First-principles data

hexagonal Re$_3$N (space group #187)
functional: PET-OMAD-S (machine-learned potential)
cell volume per atom: 12.1 Å3/atom

monoclinic Ge$_2$Sb$_2$Te$_5$ (space group #8), -3% (001) biaxial strain
functional: GGA-PBEsol
maximum distance from Ge to its first-shell neighbors: 3.201 angstrom
strain along the (001) plane normal: 1.467 %

monoclinic Li$_2$AgAl$_3$O$_6$ (space group #12), -2.4% (001) biaxial strain
functional: PBE+D3(BJ)
electron effective mass: 0.47 m_e

Ni (space group Fm-3m), spins alternating (001) planes
functional: RPBE
remark: doubtful
N(E) within ~0.4 eV of E$_F$: 2.180 states/eV per atom

tetragonal Nb$_4$Ag (space group #139)
functional: GGA-PBEsol
formation energy from the elements: 0.16 eV/atom

trigonal ordered In$_{0.75}$Ga$_{0.25}$S (space group #156), lattice fixed to that of In$_3$GaSe$_4$
functional: LDA
remark: doubtful: the gap is so narrow that the bands may be inverted
m$_h$* (harmonic average over directions): 0.371 m_e

cubic Gd$_3$ZnC (space group #221)
functional: GGA-PBE
formation energy from the elements: -0.25 eV/atom

Mn2GaAl (space group Pmmm), spins alternating (100) planes
functional: LDA
magnetization M: 0.00 μB per atom

monoclinic V$_2$NiO$_3$F$_3$ (space group #7)
functional: r²SCAN
largest single-site spin moment (m$_{max}$): 1.830 μ_B

rock-salt GeS, at a pressure of 15 GPa
functional: GGA-PBEsol
cell length a: 5.070 angstrom
crystallographic density D$_x$: 5.336 g/cm^3
average nearest-neighbour interatomic distance: 2.535 angstrom
shortest Ge–neighbor distance in the first coordination shell: 2.535 angstrom
maximum distance from Ge to its first-shell neighbors: 2.535 angstrom
change in cell volume: -14.25 %
measured: GeS (amorphous) at ambient pressure: density 3.31 g/cm³

orthorhombic GaAl$_2$N$_3$ (space group #36)
functional: GGA-PBE
computed minimum direct band gap: 3.247 eV
measured: GaAl2N3 (alloy, P63mc): band gap 4.87 eV (film, optical transmittance and reflectance)

Cu2CdSnO4 (space group C2/m), -3.6% biaxial strain in the (100) plane
functional: SevenNet-0+D3(BJ) (machine-learned potential)
cell volume per atom: 13.5 Å3/atom

Li2AuSn (space group F-43m), at 1.5 GPa
functional: PBEsol+D3(BJ)
cell volume per atom: 15.6 Å3/atom
measured: Li2AuSn (F-43m) at ambient pressure: volume 16.68 Å³/atom (diffraction)

orthorhombic TiMoSi$_4$ (space group #38)
functional: GGA-PBEsol
cell length a: 3.567 angstrom
b: 3.458 angstrom
c-axis length: 13.48 angstrom
crystallographic density D$_x$: 5.117 g/cm^3
average nearest-neighbour interatomic distance: 2.487 angstrom
shortest Mo–neighbor distance in the first coordination shell: 2.583 angstrom

monoclinic ordered Sc$_{0.8}$Ga$_{0.2}$N (space group #12)
functional: r²SCAN
lowest zone-center optical phonon frequency (negative if imaginary): 112.5 cm-1

Ruddlesden-Popper Ba$_2$PbO$_4$, [001]–[110] shear strain: +1.8%
functional: HSE06@PBE
computed electronic band gap: 2.21 eV
measured: Ba2PbO4 (I4/mmm): optical gap 1.45 eV (from a Tauc plot, at an unstated temperature, by diffuse reflectance, on a powder)

trigonal HfGeSi$_2$O$_8$ (space group #156)
functional: r²SCAN
cell length a: 5.557 angstrom
c-axis length: 9.283 angstrom
crystallographic density D$_x$: 2.911 g/cm^3
average nearest-neighbour interatomic distance: 1.653 angstrom
shortest O–neighbor distance in the first coordination shell: 1.601 angstrom
maximum distance from O to its first-shell neighbors: 1.942 angstrom

trigonal VSn$_2$S$_3$Se$_3$ (space group #156)
functional: GGA-PBEsol
magnetization M: 0.12 μB per atom

tetragonal ordered Ba$_{0.5}$Sr$_{0.5}$F$_2$ (space group #123)
functional: TPSS
formation energy from the elements: -3.89 eV/atom

monoclinic HfZr$_2$GeO$_8$ (space group #6)
functional: GGA-PBEsol
cell volume per atom: 19.4 Å3/atom

tetragonal LiO$_4$I (space group #88)
functional: GGA-PBEsol
electron effective mass: 0.64 m_e

trigonal ordered MgS$_{0.25}$Se$_{0.5}$Te$_{0.25}$ (space group #156)
functional: MACE-MPA-0 (machine-learned potential)
remark: without LO-TO splitting
highest-frequency Γ mode without LO–TO splitting: 353 cm-1

orthorhombic Y$_2$Sc$_2$InGa$_2$N$_7$ (space group #44), +2% (010) biaxial strain
functional: HSEsol
computed minimum direct band gap: 2.033 eV

monoclinic SnGe$_5$Se$_6$ (space group #6)
functional: PET-MAD-S 1.6 (machine-learned potential)
G$_H$: 19.70 GPa
Hill Young's modulus E$_H$: 48.67 GPa